formula; symmetry; system; method; remark; result; expt.
NiZrF6; Fm-3m; +1.5% biaxial strain in the (001) plane, other dimensions held; r2SCAN; -; lowest optical phonon frequency at Γ (imaginary shown as negative) 43.06 cm⁻¹; -
cubic AgCa2Si; Fm-3m; -; r2SCAN; -; cell volume per atom 24 Å³ per atom; -
orthorhombic WBa2O5; Pnma; uniaxial strain ∥ [100]: +3.6%, transverse dimensions constant; RS-DDH; -; calculated electronic band gap 5.0 eV; unstrained WBa2O5 (Pnma): band gap 3.9 eV (powder, UV-vis diffuse reflectance)
orthorhombic LaO2; Immm; -; PBEsol; -; cell volume per atom 16 Å³ per atom; -
monoclinic Al2Sc2InYN6; Cm; applied [001]–[010] shear of +4.5%; DD-RSH-CAM; -; calculated Eg^dir 2.893 eV; -
tetragonal In2AuSbTe2; I-4m2; -; PET-OMAD-S (machine-learned potential); -; formation energy from the elements -0.1 eV per atom; -
orthorhombic ScAu2F5; Immm; 6 GPa; PBEsol; -; average DOS within approximately ±0.2 eV of the Fermi level 0.379 states/eV per atom; -
tetragonal Cs2AsF5; I4mm; -; r2SCAN; without LO-TO splitting; highest optical phonon frequency at Γ 602 cm⁻¹; -
orthorhombic In3PSb2; Imm2; -; AM05; -; formation energy from the elements -0.1 eV per atom; -
BaPbC4N4S4; C2; -; HSE06; -; calculated electronic band gap 3.9 eV; -
trigonal K6O2S; P-31m; -; r2SCAN; -; cell volume per atom 31 Å³ per atom; -
rhombohedral Pb3GeS3Se; R3m; lattice parameters set to Pb3SnS3Se values; HSE06; -; "mean distance to the closest neighbouring atom 2.857 Å; average distance from the Ge site to its 6 nearest neighbors 2.858 Å"; -